Calculated properties

At the r2SCAN+rVV10 level, C4 Si2 Ti1 V1 (Pm) shows an atomic volume of 11 Å³/atom.
According to vdW-DF3-opt1, Bi2 Ca1 Mg2 N6 Zn1 (P1) has an atomic volume of 15 Å³/atom.
At the DFT-PBEsol level, Au3 Ca1 Y2 (P4/mmm) shows an atomic volume of 23 Å³/atom.
According to PET-MAD-S 1.6 (machine-learned potential), HfTi5C3N3 (P4mm) has an atomic volume of 10 Å³/atom.
According to DFT (LDA), Ir1 Ru1 W2 (I4/mmm) has an atomic volume of 14 Å³/atom.
At the rev-vdW-DF2 level, Al1 Cs1 Se2 (Ama2) shows an atomic volume of 39 Å³/atom.
At the DFT-PBEsol level, LiMoOsAl (F-43m) (+1.2% biaxial strain in the (001) plane) shows an atomic volume of 14 Å³/atom.
At the SevenNet-l3i5 (machine-learned potential) level, Bi1 F4 K1 (I4_1/amd) shows an atomic volume of 17 Å³/atom.
According to PET-OMat-S (machine-learned potential), half-Heusler ZrRuTe has an atomic volume of 21 Å³/atom.
At the DFT-r2SCAN level, Cu3 S2 Sb1 Te2 (Cmm2) shows an atomic volume of 23 Å³/atom.
According to vdW-DF-C09, La1 Li1 O1 Se1 (P4/nmm) has an atomic volume of 19 Å³/atom.
At the DFT-r2SCAN level, Cu2HgBrCl2I (P1) shows an atomic volume of 27 Å³/atom.
According to mBEEF, Ag2 S3 Sb2 Se3 (Cm) has an atomic volume of 24 Å³/atom.
According to DFT-r2SCAN, LaTeF (P4/nmm) has an atomic volume of 24 Å³/atom.
According to MACE-MPA-0 (machine-learned potential), Ag1 Au2 Zn1 (R-3m) has an atomic volume of 17 Å³/atom.
As measured, KTaO3 (Pm-3m) has a volume of 12.69 Å³/atom (298 K, diffraction). At the DFT-PBEsol level, KTaO3 (KTO) (Pm-3m) (started as P4mm) shows an atomic volume of 13 Å³/atom.
At the DFT-r2SCAN level, ScZrSnC (P63mc) shows an atomic volume of 18 Å³/atom.
At the DFT-HSE06 level, Fe1 Po6 Sc5 (P-31m) (remark: not the ground state) shows an atomic volume of 28 Å³/atom.
At the PET-OMat-S (machine-learned potential) level, Co4 Sc1 Zn1 (F-43m) (+4.5% uniaxial strain along [111]) shows an atomic volume of 13 Å³/atom.
According to DFT-PBEsol, Cu1 Rh1 Sc1 Si2 (I-4m2) has an atomic volume of 15 Å³/atom.
At the DFT-r2SCAN level, Cd1 Hg1 Te4 Zn2 (Cm) (+2% uniaxial strain along [100]) shows an atomic volume of 32 Å³/atom.
At the SevenNet-0 (machine-learned potential) level, GaAlB2N4 (Pm) shows an atomic volume of 8 Å³/atom.
When unstrained GaP (F-43m) is measured, the volume is 20.24 Å³/atom (diffraction). According to DFT-r2SCAN, hexagonal gallium(III) phosphide (+1.6% uniaxial strain along [11-20]) has an atomic volume of 20 Å³/atom.
At the optPBE-vdW level, Ti2CuGe (P4/mmm) (+1% biaxial strain in the (001) plane) shows an atomic volume of 15 Å³/atom.
According to DFT (LDA), Mg2HfO4 (C2/m) has an atomic volume of 12 Å³/atom.
According to DFT-PBEsol, Ge1 Pd1 Ta1 (P-6m2) has an atomic volume of 15 Å³/atom.
At the BEEF-vdW level, Au2 Ni1 Zn3 (P4/mmm) shows an atomic volume of 15 Å³/atom.
At the DFT-PBEsol level, Hf3 P4 Ti1 (P3m1) (at 5 GPa) shows an atomic volume of 16 Å³/atom.
According to PET-MAD-S 1.6 (machine-learned potential), Au3 Cu5 (Cmmm) (at 6 GPa) has an atomic volume of 13 Å³/atom.
At the MACE-MPA-0 (machine-learned potential) level, IrCu2Al (I4/mmm) shows an atomic volume of 13 Å³/atom.
At the r2SCAN+D3(BJ)-ATM level, SrPdCuZn (R3m) shows an atomic volume of 21 Å³/atom.
According to DFT-r2SCAN, Pb3 Se1 Te2 (Immm) (+2% biaxial strain in the (001) plane) has an atomic volume of 34 Å³/atom.